First-principles data

FeSi-type ruthenium monosilicide (space group P213, #198)
functional: PBEsol0
calculated minimum direct band gap: 1.477 eV
lab value: band gap 0.26 eV (electrical transport)

OII-hafnium oxide, under 4.5 GPa pressure
functional: PET-OMAD-S (machine-learned potential)
V/N: 9.5 A^3/atom
lab value: HfO2 (P21/c) at ambient pressure: volume 11.53 Å³/atom (diffraction)

Pb2HfSnO6 (space group Pmm2, #25)
functional: DFT-PBE
calculated bandgap: 2.65 eV

Zn2GaSc3O8 (space group R-3m, #166)
functional: DFT-PBEsol
V/N: 11.5 A^3/atom